DFT results

NdCoNi2B4 (space group Pm) by PBE => density of states within about 0.2 eV of the Fermi level 0.786 states/eV per atom, spin polarisation near the Fermi level 30.38 %, largest spin moment on one atom 2.850 μB
Sn3SiO8 (space group R-3), under biaxial strain of +2.4% in the (0001) plane by MACE-MPA-0 (machine-learned potential) => volume 10.7 Å³ per atom
YScIn2N4 (space group Pmmm), uniaxial [001] strain of +3% by PBEsol => lattice constant a 3.275 Å, lattice constant b 4.659 Å, lattice constant c 6.782 Å, density 6.733 g/cm³, mean distance to the nearest neighbour 2.314 Å, shortest distance from N to its first shell of neighbours 2.290 Å
orthorhombic NiSi (space group Pnma), under biaxial strain of +2% in the (001) plane by PBE (remark: without LO-TO splitting) => top optical phonon 378 cm⁻¹ [measured: NiSi (Pnma): highest zone-centre phonon 398 cm⁻¹ (film, Raman scattering at room temperature)]
InBSCl4 (space group F-43m) by PBE => density of states within about 0.2 eV of the Fermi level 1.800 states/eV per atom
GeP, 2D sheet, in-plane ε_xx = ε_yy = +1% by PBEsol => mean electron mass 0.26 electron masses
WMoSe4 (space group P-6m2) by optB88-vdW => bulk modulus 47 GPa
ZrNb2N3 (space group P-3m1) by PBEsol => energy of formation -1.46 eV per atom
Ca3SnS (space group Pm-3m), on the lattice of Ca3GeS by PBE => bulk modulus 44 GPa
1T-TaSe2, (0001) biaxial strain, ε_∥ = -2.25%, ε_⊥ = 0 by LDA => density of states within about 0.2 eV of the Fermi level 0.436 states/eV per atom, mean Fermi velocity 6.676 10⁵ m/s, energy relative to the unstrained cell 13.36 meV/atom, mean in-plane stress, positive in tension -4.826 GPa
HfPb5C3Ge3 (space group P3m1) by PBE => density of states within about 0.4 eV of the Fermi level 0.454 states/eV per atom
CaZrO3 (space group I4/mcm) by rigid-ion Morse (force field) => energy relative to the Pm-3m structure -86.58 meV/atom